## ordered Sc<sub>2</sub>MnFeSi<sub>1.5</sub>Ge<sub>0.5</sub> in Pm, +3% biaxial strain in the (010) plane
DFT-r2SCAN results
unit-cell parameter a: 6.878 Å
length of lattice vector b: 3.694 Å
cell length c: 7.905 Å
ρ: 4.615 g/cm^3
average nearest-neighbour interatomic distance: 2.581 Å
shortest Ge–neighbor distance in the first coordination shell: 2.532 Å

## PAt<sub>3</sub> in R-3, +0.75% biaxial strain in the (0001) plane
rev-vdW-DF2 results
unit-cell parameter a: 7.230 Å
cell length c: 20.10 Å
ρ: 7.237 g/cm^3

## RbYS<sub>2</sub> (rubidium yttrium sulfide) in R-3m
DFT-r2SCAN results
unit-cell parameter a: 4.066 Å
cell length c: 22.96 Å
ρ: 3.614 g/cm^3
average nearest-neighbour interatomic distance: 2.910 Å
shortest Y–neighbor distance in the first coordination shell: 2.772 Å
longest Y–neighbour distance in the first coordination sphere: 2.772 Å
lab value: a = 4.044 Å (X-ray diffraction)

## Ga<sub>7</sub>P<sub>2</sub>Bi<sub>2</sub>Sb<sub>3</sub> in R3m, at 4 GPa
DFT-r2SCAN results
unit-cell parameter a: 4.156 Å
cell length c: 71.57 Å
ρ: 6.203 g/cm^3
average nearest-neighbour interatomic distance: 2.495 Å
shortest Sb–neighbor distance in the first coordination shell: 2.567 Å
longest Sb–neighbour distance in the first coordination sphere: 2.615 Å

## Hf3ZrS8 in R-3m
HSE06+D3 results
unit-cell parameter a: 7.258 Å
cell length c: 18.42 Å
ρ: 5.235 g/cm^3
average nearest-neighbour interatomic distance: 2.535 Å
shortest S–neighbor distance in the first coordination shell: 2.532 Å
longest S–neighbour distance in the first coordination sphere: 2.553 Å

## Ti<sub>5</sub>MoFe<sub>6</sub> intermetallic in Immm, +3.6% uniaxial strain along [100]
DFT-PBEsol results
unit-cell parameter a: 4.282 Å
length of lattice vector b: 5.796 Å
cell length c: 12.21 Å
ρ: 7.350 g/cm^3
average nearest-neighbour interatomic distance: 2.492 Å
shortest Fe–neighbor distance in the first coordination shell: 2.489 Å

## GaAlSTeSe in P1, P1 order with 71% unlike pairs
DFT-HSE06 results
unit-cell parameter a: 6.797 Å
length of lattice vector b: 6.846 Å
cell length c: 6.919 Å
ρ: 4.143 g/cm^3
average nearest-neighbour interatomic distance: 2.337 Å

## Zr<sub>2</sub>BN in Cmcm
DFT-r2SCAN results
unit-cell parameter a: 3.370 Å
length of lattice vector b: 19.08 Å
cell length c: 3.207 Å
ρ: 6.679 g/cm^3
average nearest-neighbour interatomic distance: 2.121 Å

## CuZnBi in Cmcm
r2SCAN+rVV10 results
unit-cell parameter a: 3.224 Å
length of lattice vector b: 19.31 Å
ρ: 9.274 g/cm^3
average nearest-neighbour interatomic distance: 2.638 Å

## ZrNb<sub>2</sub>WC<sub>4</sub> (zirconium niobium tungsten carbide) in R3m
DFT-r2SCAN results
unit-cell parameter a: 3.182 Å
cell length c: 31.17 Å
ρ: 9.276 g/cm^3
average nearest-neighbour interatomic distance: 2.232 Å

## WCo<sub>4</sub>NiSi<sub>9</sub> (tungsten cobalt nickel silicide) in R3m, -3.6% uniaxial strain along [1-100]
DFT-r2SCAN results
unit-cell parameter a: 3.696 Å
cell length c: 47.37 Å
ρ: 6.347 g/cm^3
average nearest-neighbour interatomic distance: 2.270 Å
shortest Ni–neighbor distance in the first coordination shell: 2.302 Å
longest Ni–neighbour distance in the first coordination sphere: 2.481 Å

## AgIn3As2Te2 in P-4m2
DFT-r2SCAN results
unit-cell parameter a: 4.415 Å
cell length c: 12.80 Å
ρ: 5.707 g/cm^3
average nearest-neighbour interatomic distance: 2.704 Å
shortest Te–neighbor distance in the first coordination shell: 2.772 Å
longest Te–neighbour distance in the first coordination sphere: 2.812 Å

## ZnInAsSe in R3m, +4.5% biaxial strain in the (0001) plane
DFT-HSE06 results
unit-cell parameter a: 4.390 Å
cell length c: 19.91 Å
ρ: 5.007 g/cm^3
average nearest-neighbour interatomic distance: 2.546 Å
shortest As–neighbor distance in the first coordination shell: 2.445 Å
longest As–neighbour distance in the first coordination sphere: 2.654 Å

## Rb<sub>2</sub>AgCrI<sub>6</sub> (rubidium silver chromium iodide) in P-3m1, no spin
DFT-r2SCAN results
unit-cell parameter a: 7.985 Å
cell length c: 7.118 Å
ρ: 4.615 g/cm^3
average nearest-neighbour interatomic distance: 2.996 Å

## TaNb<sub>2</sub>VN<sub>4</sub> (tantalum niobium vanadium nitride) in Pmm2, at 9 GPa
DFT-r2SCAN results
unit-cell parameter a: 2.883 Å
length of lattice vector b: 5.615 Å
cell length c: 4.974 Å
ρ: 9.770 g/cm^3
average nearest-neighbour interatomic distance: 2.152 Å
shortest Ta–neighbor distance in the first coordination shell: 2.145 Å

## Zr<sub>2</sub>IrNiGe<sub>4</sub> (zirconium iridium nickel germanide) in Pm
DFT-r2SCAN results
unit-cell parameter a: 5.833 Å
length of lattice vector b: 3.764 Å
cell length c: 6.304 Å
ρ: 8.685 g/cm^3
average nearest-neighbour interatomic distance: 2.507 Å
angle between the a and c axes of the conventional cell: 90.03 degrees

## Ni3Sn in P63/mmc
DFT-r2SCAN results
unit-cell parameter a: 5.250 Å
cell length c: 4.210 Å
ρ: 9.741 g/cm^3
average nearest-neighbour interatomic distance: 2.541 Å
shortest Sn–neighbor distance in the first coordination shell: 2.626 Å
longest Sn–neighbour distance in the first coordination sphere: 2.633 Å
lab value: a = 5.286, c = 4.249 Å (hexagonal)

## C<sub>3</sub>H<sub>6</sub>CrN<sub>2</sub>O<sub>6</sub> in P2<sub>1</sub>/m
r2SCAN+rVV10 results
unit-cell parameter a: 7.473 Å
length of lattice vector b: 6.350 Å
cell length c: 8.164 Å
ρ: 2.023 g/cm^3
average nearest-neighbour interatomic distance: 1.194 Å
angle between the a and c axes of the conventional cell: 112.4 degrees

## C<sub>11</sub>H<sub>17</sub>NO<sub>3</sub> in P1, -0.75% uniaxial strain along [001]
rVV10 results
unit-cell parameter a: 5.741 Å
length of lattice vector b: 6.426 Å
cell length c: 8.272 Å
ρ: 1.327 g/cm^3
average nearest-neighbour interatomic distance: 1.164 Å
shortest H–neighbor distance in the first coordination shell: 1.080 Å

## C<sub>18</sub>H<sub>12</sub>N<sub>4</sub> in P-1, at 0.5 GPa
HSE06+D3 results
unit-cell parameter a: 6.333 Å
length of lattice vector b: 7.397 Å
cell length c: 8.018 Å
ρ: 1.338 g/cm^3
average nearest-neighbour interatomic distance: 1.139 Å
shortest H–neighbor distance in the first coordination shell: 1.081 Å
lab value: C18H12N4 (P-1): a = 6.389, b = 7.608, c = 8.311 Å (single crystal, 295 K, single-crystal X-ray diffraction, on the paper's own axes)

## K<sub>2</sub>Se<sub>5</sub> (potassium selenide) in C2/m
DFT-HSE06 results
unit-cell parameter a: 10.62 Å
length of lattice vector b: 8.393 Å
cell length c: 5.133 Å
ρ: 3.778 g/cm^3
average nearest-neighbour interatomic distance: 2.682 Å
angle between the a and c axes of the conventional cell: 114.6 degrees

## SrSn<sub>3</sub>Ti<sub>4</sub>O<sub>12</sub> (strontium tin titanium oxide) in Amm2, -1.5% uniaxial strain along [010]
DFT-r2SCAN results
unit-cell parameter a: 7.663 Å
length of lattice vector b: 7.479 Å
cell length c: 9.321 Å
ρ: 5.143 g/cm^3
average nearest-neighbour interatomic distance: 1.956 Å
shortest Sn–neighbor distance in the first coordination shell: 2.261 Å

## MnCo<sub>2</sub>InN (manganese cobalt indium nitride) in P4/mmm, -1.6% uniaxial strain along [001]
DFT-PBEsol results
unit-cell parameter a: 3.845 Å
cell length c: 3.739 Å
ρ: 9.058 g/cm^3
average nearest-neighbour interatomic distance: 2.053 Å
shortest N–neighbor distance in the first coordination shell: 1.870 Å
longest N–neighbour distance in the first coordination sphere: 1.923 Å

## TiCo<sub>2</sub>IrSi<sub>5</sub> (titanium cobalt iridium silicide) in P3m1, -1% biaxial strain in the (0001) plane
DFT-r2SCAN results
unit-cell parameter a: 3.828 Å
cell length c: 9.823 Å
ρ: 6.639 g/cm^3
average nearest-neighbour interatomic distance: 2.328 Å
shortest Ti–neighbor distance in the first coordination shell: 2.368 Å
longest Ti–neighbour distance in the first coordination sphere: 2.725 Å